Li2GeO3 (lithium metagermanate) [Cmc21, no. 36]
functional: RPBE
cell length a: 9.823 Å
lattice constant b: 5.618 Å
c-axis lattice parameter: 5.004 Å
experimental value: a = 9.634, b = 5.481, c = 4.843 Å (diffraction, on the paper's own axes)

avicennite (thallic oxide)
functional: DFT (r2SCAN)
formation enthalpy: -0.78 eV/atom
experimental value: formation enthalpy = -390.4 kJ/mol, or -0.8092 eV/atom (cubic, 298 K)

zinc-blende boron phosphide [F-43m, no. 216]
functional: revPBE
low-frequency dielectric constant: 9.2
experimental value: static permittivity = 11 (cubic, 298 K)

SmCrO3 [Pnma]
functional: B3LYP
remark: 4f moments left out
spin moment per Cr atom: 2.41 μB

CuCd(SeO3)2 [P21/c, no. 14]
functional: HSE06+D3
computed E_g^dir: 3.94 eV

skutterudite cobalt triarsenide
functional: rVV10
computed band gap E_g: 0.00 eV
experimental value: band gap = 0.25 eV (thermal gap, approximate)

NaSi3BO8 [P-1]
functional: PBEsol, Reuss's bound at 300 K, on the crystal relaxed again in that
compression modulus: 60 GPa
experimental value: bulk modulus = 68.7 GPa (triclinic feldspar, B ordered in T1o, high-pressure powder X-ray diffraction)

MgAl2O4 spinel [Fd-3m]
functional: revTPSS
computed E_g^dir: 5.30 eV

chalcopyrite copper aluminum diselenide [I-42d, no. 122], based on the r2SCAN crystal structure
functional: CAM-B3LYP
computed band gap E_g: 4.98 eV
experimental value: band gap = 2.67 eV (chalcopyrite)

FeI2 [P-3m1]
functional: revPBE+D3
remark: D3 may have made this false
mean atomic volume: 29.4 Å³ per atom

cubic Laves phase NdIr2
functional: r²SCAN+D4
formation enthalpy: -0.77 eV/atom
experimental value: formation enthalpy = -203 kJ/mol (give or take 0.016, by direct synthesis calorimetry)

BaZnF4 (barium zinc fluoride) [Cmc21, no. 36]
functional: revPBE+D3
mean atomic volume: 15.6 Å³ per atom
experimental value: volume = 14.81 Å³/atom (100 K, diffraction)

CsTbCdSe3 [Cmcm, no. 63]
functional: PBE0
cell length a: 4.294 Å
lattice constant b: 16.195 Å
c-axis lattice parameter: 11.186 Å
experimental value: a = 4.261, b = 15.832, c = 11.11 Å (153 K, diffraction, on the paper's own axes)

CsTmCdTe3 [Cmcm, no. 63]
functional: DFT (PBEsol)
mean atomic volume: 35.7 Å³ per atom
experimental value: volume = 36.54 Å³/atom (293 K, diffraction)

Ba5Ta4O15 [P-3m1]
functional: hybrid DFT (HSE06)
formation enthalpy: -3.12 eV/atom

epsilon-Cu3Sn [Cmcm]
functional: DFT (PBE)
mean atomic volume: 14.6 Å³ per atom
experimental value: volume = 14.27 Å³/atom (293 K, diffraction)

phenakite-type lithium molybdate
functional: DFT-LDA
optical permittivity ε_opt: 3.03

Cs2AgBiBr6 [Fm-3m]
functional: revTPSS
cell length a: 11.352 Å
experimental value: a = 11.278 Å (cubic double perovskite, 300 K, neutron powder diffraction)

A15 trimolybdenum silicide [Pm-3n, no. 223]
functional: hybrid DFT (HSE06)
mean atomic volume: 14.3 Å³ per atom
experimental value: volume = 14.58 Å³/atom (diffraction)

Na2Ti2Sb2O [I4/mmm, no. 139]
functional: r²SCAN+D3
remark: in its own antiferromagnetic order
magnetic moment: 0.00 μ_B/atom

chalcopyrite manganese germanium diphosphide, based on the r2SCAN crystal structure
functional: PBE0
computed E_g^dir: 3.03 eV

GaN (gallium nitride)
functional: DFT (r2SCAN)
polycrystalline shear modulus G: 112 GPa
effective isotropic Young modulus Y: 280 GPa
Poisson's ratio (polycrystalline average): 0.253
single-crystal elastic constant C11: 347 GPa
single-crystal elastic constant C12: 122 GPa
single-crystal elastic constant C13: 91.9 GPa
experimental value: shear modulus = 118 GPa, Young's modulus = 320 GPa, Poisson's ratio = 0.183 (298 K), C11 = 390 GPa (wurtzite), C12 = 145 GPa (single crystal, 300 K), C13 = 106 GPa (single crystal, 300 K)

K3B6O10Cl (KBOC) [R3m, no. 160]
functional: AM05
mean atomic volume: 13.3 Å³ per atom
experimental value: volume = 12.99 Å³/atom (296 K, diffraction)

orpiment (arsenic(III) sulfide)
functional: HSE06+D3
computed band gap E_g: 2.51 eV
experimental value: band gap = 2.5 eV (monoclinic)